First-principles data

When NaAlH4 (I41/a) is calculated with r2SCAN, the volume is 11.3 Å³ per atom. Experiment gives it a volume of 11.92 Å³/atom (diffraction). We ran r2SCAN on PtAu₃ (R3̄m) and found that its volume is 16.9 Å³ per atom. When KLi2Bi (Pmmn) is calculated with HSE06, the net moment is 0.00 μB per atom. When K2VF6 (C2/m) is calculated with r²SCAN+U, the density is 3.17 g/cm³ and the energy above competing phases is -80 meV/atom. When Cd3Mn2O5 (C2/m) (start: HSE06) is calculated with G0W0 from HSE06, the band gap by G0W0 from HSE06 is 1.45 eV, the least direct gap within one spin by G0W0 from HSE06 is 1.63 eV, the splitting of the conduction edge between the spins by G0W0 from HSE06 is 0.00 eV and the splitting of the valence edge between the spins by G0W0 from HSE06 is 0.00 eV. We ran r²SCAN+rVV10 on CsMgPdF₅ (Cmcm) and found that its largest atomic moment is 1.37 μB, its magnetisation is 0.00 T and its lead of parallel spins over the best other order is -87 meV per magnetic atom. When Hf₁₄Bi (R3̄) is calculated with a learned potential, quasi-harmonic to first order, on a structure that the potential relaxed and DFT didn't, the mean linear thermal expansion at 300 K by a learned potential is 7.1 10⁻⁶/K, the mean linear thermal expansion from 300 to 1000 K by a learned potential is 7.2 10⁻⁶/K, the mean Grüneisen parameter at 300 K by a learned potential is 1.24, the thermal pressure coefficient at 300 K by a learned potential is 2.24 MPa/K, the thermal expansion along a at 300 K by a learned potential is 7.5 10⁻⁶/K and the thermal expansion along b at 300 K by a learned potential is 7.5 10⁻⁶/K. When K₂RuTaO₆ (P4/mmm) is calculated with HSE06, the volume is 12.1 Å³ per atom. When Hf₂Re₃Os (P6₃/mmc) is calculated with r2SCAN, the shear modulus is 82 GPa and the Young's modulus is 225 GPa. When thortveitite-type Mg₂As₂O₇ is calculated with r2SCAN, the shear modulus is 56 GPa and the Young's modulus is 146 GPa. We ran r²SCAN+rVV10 on Li₂C₂O₄ (P2₁/c) and found that its shear modulus is 34 GPa and its Young's modulus is 84 GPa. When Lu₂UO₅ (Cm) is calculated with r2SCAN, the largest atomic moment is 1.60 μB, the magnetisation is 0.21 T and the lead of parallel spins over the best other order is 6 meV per magnetic atom. We ran PBE on MnV₂O₆ (I4₁22) and found that its volume is 36.5 Å³ per atom. In the lab, MnV2O6 (C2/m) shows a volume of 11.39 Å³/atom (diffraction). When Li2TlGaO4 (I-42m) is calculated with r2SCAN, the shear modulus is 36 GPa and the Young's modulus is 93 GPa. When Li₂Gd₃Mg₁₃Ru₂ (Pmmm) is calculated with r2SCAN, the largest atomic moment is 7.18 μB, the magnetisation is 0.19 T and the size of the spin polarisation at Fermi level is 7 %. When Mg(OH)₂·H₂O (Cc) is calculated with r2SCAN, the computed least direct gap is 5.64 eV.